First-principles data

[HSE06] cinnabar-type cadmium(II) telluride: calculated E_gap = 1.0 eV [observed: CdTe (cubic, F-43m): band gap 1.45 eV]
[MS-B86bl] Ag5Al in P4/mmm, at 1.5 GPa: calculated E_gap = 0.0 eV
[RS-DDH] wurtzite SiGe in P63mc: calculated E_gap = 0.9 eV [observed: Si0.5Ge0.5 (alloy, amorphous): optical gap 1.45 eV (film, hydrogenated a-Si,Ge:H, about 50 at.% Ge, glow discharge, Tauc plot)]
[GW (G0W0@r2SCAN)] Rh4S3OCl4 in P3m1: calculated E_gap = 1.8 eV
[RS-DDH+SOC] BaSrCdBr6 in Imm2: calculated E_gap = 4.0 eV
[HISS] TaNb2Ru2N5 in P3m1: calculated E_gap = 0.0 eV
[HSE06] chalcopyrite CuAlSe2 in I-42d, +2% biaxial strain in the (100) plane, other dimensions held: calculated E_gap = 2.1 eV [observed: unstrained CuAlSe2 (chalcopyrite, I-42d): band gap 2.67 eV]
[HSE06] chalcopyrite zinc silicon diphosphide, at 5 GPa: calculated E_gap = 1.9 eV [observed: ZnSiP2 (chalcopyrite, I-42d): band gap 2.1 eV (earlier experiments on single crystals)]